With mBEEF, we obtain for a Se-for-F substitution in Cs3SO4F [P-43m] (1 in 4) a calculated largest gap near EF of 4.115 eV and a calculated HOMO-LUMO energy gap ΔEHL of 0.000 eV.

Calculations on Ge4Sb2Te5Se [Pm] with rVV10 yield an enthalpy of formation of -0.03 eV per atom.

With PBEsol, we obtain for Sc4Cu3Ag3 [Amm2] a V/N of 17.0 A^3/atom.

With r2SCAN+rVV10+SOC, we obtain for Cd substituting for Ag in Ag2GeS3 [Cm] (1 in 12) a calculated largest gap near EF of 0.573 eV and a calculated HOMO-LUMO energy gap ΔEHL of 0.000 eV. Experimentally, undoped Ag2GeS3 (Cmc21) has a band gap of 1.98 eV (optical absorption edge).

Calculations on P substituting for As in Pd4Cu3As [I4/mmm] (1 in 4) with N12 yield a density of states N(E) averaged over approximately EF ± 0.4 eV of 0.405 states/eV per atom.

Calculations on a Ge-for-Ti substitution in 1T-titanium(IV) sulfide (1 in 9) with LDA yield a calculated HOMO-LUMO energy gap ΔEHL of 0.000 eV.

With r2SCAN, we obtain for a Ni-for-Li substitution in LiCaSb [Pnma] (1 in 8) a largest on-site spin moment of 0.799 μ_B.

Calculations on Pd4Ge [Cmmm] with r2SCAN+SOC yield a density of states N(E) averaged over approximately EF ± 0.4 eV of 0.441 states/eV per atom.

With PBEsol, we obtain for a P-for-O substitution in copper aluminate (CuAl2O4) [Fd-3m] (1 in 16) an average nearest-neighbor distance at the 4-coordinate dopant site of 2.278 Å and a change in cell volume per atom of 3.897 %.

With HLE16, we obtain for the (11-20) surface of CsIF6 [R-3] (12.2 Å film) a calculated band-gap energy of 4.26 eV.

Calculations on NbMo [Fd-3m] with r2SCAN yield a density of states N(E) averaged over approximately EF ± 0.2 eV of 0.630 states/eV per atom and an average electron speed at the Fermi level of 7.800 10⁵ m/s.

Calculations on a neutral P vacancy in MgCuPI [Pmm2] (32-atom cell) with PBEsol yield an average displacement of first-nearest-neighbor atoms away from the defect site of 1.081 Å and a maximum host-atom displacement of 1.424 Å.

Calculations on a film, in (0001) orientation, of Mg4PdZn2 (about 7 Å thick (on the ordered crystal's own axes), with Cd for the outermost Mg) with PBEsol yield a density of states N(E) averaged over approximately EF ± 0.2 eV of 0.409 states/eV per atom.

Calculations on In3Ga4PAs6 [Cm] with r2SCAN+D3(BJ) yield a calculated largest gap near EF of 0.311 eV and a calculated HOMO-LUMO energy gap ΔEHL of 0.311 eV.

With AM05, we obtain for aluminum (Al) [I4/mmm] a density of states N(E) averaged over approximately EF ± 0.4 eV of 0.374 states/eV per atom.

With HSE06, we obtain for a neutral Ga vacancy defect (site 4 of 6) in ordered GaAs0.25Sb0.75 [Cm] (32-atom cell, from the pure elements) (remark: doubtful: it includes the strain energy of another functional's geometry) a formation enthalpy of 3.00 eV.

With HSE06, we obtain for the (100) surface of Li2SrSnSe4 [I-42m] (7.0 Å film) a calculated band-gap energy of 3.17 eV.

Calculations on the (11-20) surface of PtNi3Cu2Al4 [P3m1] (6.0 Å film) with r2SCAN+rVV10 yield a surface energy per unit area of 1.87 J/m².

With HSE06, we obtain for a (100) film of YZnSn2 (about 9 Å thick) a work function Φ of 3.89 eV.

Calculations on Sr2CaSe3 [Cmcm] with MACE-MPA-0 (machine-learned potential) yield a transverse acoustic velocity vT in polycrystalline form of 2.453 km/s and a Debye temperature from elastic wave velocities of 260.9 K.

Calculations on In substituting for Pt (next to 3 S and 3 Se) in a sheet of VPt3S4Se4 (1 in 9) with r2SCAN yield an a of 3.565 Å, a b-axis length of 12.16 Å, a geometric thickness (center to center of the outermost atoms) of 3.182 Å, an average nearest-neighbor distance at the 6-coordinate dopant site of 2.654 Å and a per-atom area change ΔA/A0 of 0.266 %.

With HSE06, we obtain for a neutral Sn vacancy defect (next to 6 In and 6 Sn) in In4Sn5 [I4/mmm] (27-atom cell, In-rich) (remark: doubtful: it includes the strain energy of another functional's geometry) a formation enthalpy of 0.37 eV.

Calculations on an As-for-Sn substitution in Sc4Ru2GaSn [R-3m] (1 in 4) with r2SCAN+SOC yield a substitution energy E_sub of -0.77 eV.

With PET-OMat-S (machine-learned potential), we obtain for FePtNi2 [I4/mmm] a V/N of 11.9 A^3/atom.